Calculated properties

| Compound | Symmetry | Theory | Result | measured |
|---|---|---|---|---|
| CsSr2Cl5 | Immm | HSE06 hybrid DFT | calculated minimum direct band gap 6.20 eV; bandgap calculated with spin–orbit coupling (SOC) 6.19 eV | - |
| AgNpTiO6 | P-31c | r2SCAN meta-GGA | calculated minimum direct band gap 0.59 eV; bandgap calculated with spin–orbit coupling (SOC) 0.38 eV | - |
| Ba3As4 | Fdd2 | r2SCAN+rVV10 | calculated minimum direct band gap 0.62 eV | - |
| Bi2Hg3S2Cl8 | C2/m | HSE06 hybrid DFT | calculated minimum direct band gap 4.12 eV; bandgap calculated with spin–orbit coupling (SOC) 3.37 eV; calculated smallest same-k valence-to-conduction gap with SOC 3.37 eV | band gap 3.26 eV (optical measurement) |